First-principles data

Ga5InN6 (Cm) / revPBE / calculated Eg^dir 1.363 eV
3C-SiC (F-43m), -0.5% uniaxial strain along [001] / DFT (PBE) (remark: without LO-TO splitting) / maximum zone-center phonon frequency (no LO-TO splitting) 777 1/cm [measured: unstrained SiC (3C (zinc blende), F-43m): highest zone-centre phonon 797.5 cm⁻¹ (292 K, FTIR reflectance)]
VPt2Si (P21/m) / PET-OMat-S (machine-learned potential) / volume per atom 15.2 Å³ per atom
ordered AlP0.5As0.5 (R3m), +2.4% biaxial strain in (0001), no Poisson relaxation / DFT (PBEsol) / calculated band-gap energy 1.35 eV
WHfO5 (Cm), (100)-plane biaxial strain: +1% / DFT (PBEsol) / lattice parameter along the a axis 13.10 Å / b-axis length 3.873 Å / unit-cell parameter c 3.943 Å / crystallographic density Dx 7.345 g cm⁻³ / average distance from each atom to its closest neighbor 1.892 Å / shortest W nearest-neighbour distance 1.774 Å
ordered GaTe0.5Se0.25S0.25 (P3m1) / PBEsol+D3 / orientationally averaged effective hole mass (harmonic average) 0.257 m₀
ordered AlSb0.25As0.75 (Pmm2) / PBE+D3(BJ) / volume per atom 24.3 Å³ per atom
delta2-molybdenum mononitride, at 5 gigapascals / optB86b-vdW / volume per atom 9.8 Å³ per atom [measured: MoN (P63mc) at ambient pressure: volume 10.01 Å³/atom (diffraction)]
GaAs (F-43m), on the lattice of GaP / PBEsol+SOC / orientationally averaged effective hole mass (harmonic average) 0.118 m₀ [measured: unstrained GaAs (zinc blende, F-43m): hole mass 0.5 m_e]
CdZn4MgO6 (P3m1), (0001)-plane biaxial strain: +1.6% / DFT (PBE) / lattice parameter along the a axis 3.382 Å / unit-cell parameter c 15.99 Å / crystallographic density Dx 5.179 g cm⁻³ / average distance from each atom to its closest neighbor 2.015 Å / shortest Zn nearest-neighbour distance 1.988 Å / longest Zn–neighbour distance in the first coordination sphere 2.039 Å
Sn2PbBaO6 (Amm2), (001)-plane biaxial strain: -0.8% / DFT (PBE) / strain energy 1.711 meV atom⁻¹ / average in-plane stress (σxx + σyy)/2 (tensile > 0) -2.240 GPa
In2ScYN4 (P2/m) / r2SCAN meta-GGA (remark: doubtful) / orientationally averaged effective hole mass (harmonic average) 0.433 m₀